First-principles data

C$_5$H$_4$N$_2$O$_2$ (P2$_1$/m), at 2 gigapascals by DD-r²SCANH → theoretical smallest direct gap 5.923 eV
K2CdSiTe4 (I-42m), +1% biaxial strain in the (110) plane by DFT-HSE06 → theoretical smallest direct gap 1.951 eV, energy relative to the unstrained cell 0.877 meV/atom, mean in-plane stress, positive in tension 0.409 GPa
Ag$_3$PS$_4$ (silver thiophosphate) (P$\bar{4}$3m) by DFT-HSE06 → theoretical smallest direct gap 1.935 eV [observed: Ag3PS4 (Pmn21): optical gap 2.43 eV (at room temperature, by diffuse reflectance)]
ZnSnCl6 (R-3), +1.5% biaxial strain in the (0001) plane by DFT-HSE06 → theoretical smallest direct gap 3.134 eV, energy relative to the unstrained cell 0.761 meV/atom, mean in-plane stress, positive in tension 0.535 GPa
Cu$_2$ZnCdGa$_2$S$_6$ (P1), -1.2% equibiaxial strain in (001) by DFT-HSE06 → theoretical smallest direct gap 1.670 eV, hole mass (harmonic mean over directions) 0.513 m_e, energy relative to the unstrained cell 2.695 meV/atom, mean in-plane stress, positive in tension -1.817 GPa
ordered In$_{0.25}$Al$_{0.75}$P (Amm2) by DFT-HSE06 → theoretical smallest direct gap 2.217 eV
Ga$_3$AlPAs$_3$ (Pmm2) by MGGAC → theoretical smallest direct gap 2.123 eV
C5H5BO4 (P21/c), +2.4% biaxial strain in the (001) plane, other dimensions held by TM → theoretical smallest direct gap 2.678 eV
C$_{18}$H$_{22}$Al$_2$O$_4$Se$_2$ (P$\bar{1}$) by DFT (LDA) → theoretical smallest direct gap 3.539 eV
NaCdF3 (R3c), on the lattice of NaHgF3 by DFT-HSE06 → theoretical smallest direct gap 5.429 eV
NaF$_5$ (I4$_1$/amd), at 10 gigapascals by SG4 → theoretical smallest direct gap 1.012 eV
CdSbO$_2$F (P2$_1$/m), uniaxially strained by -2% along [010] by r²SCAN+D3(BJ) → theoretical smallest direct gap 2.524 eV
Ge$_4$SSe$_2$Te (R3m) by DFT-HSE06 → theoretical smallest direct gap 0.892 eV, hole mass (harmonic mean over directions) 0.361 m_e
BeAg2GeS4 (I-4) by DFT-HSE06 → theoretical smallest direct gap 2.757 eV, median energy of the optical transitions 7.141 eV
Sc3O4Br (P4/mmm), on the lattice of Lu3O4Br by PBE0-1/3 → theoretical smallest direct gap 5.093 eV
carbon tetrafluoride phase II, at 6 gigapascals by mBEEF → theoretical smallest direct gap 11.41 eV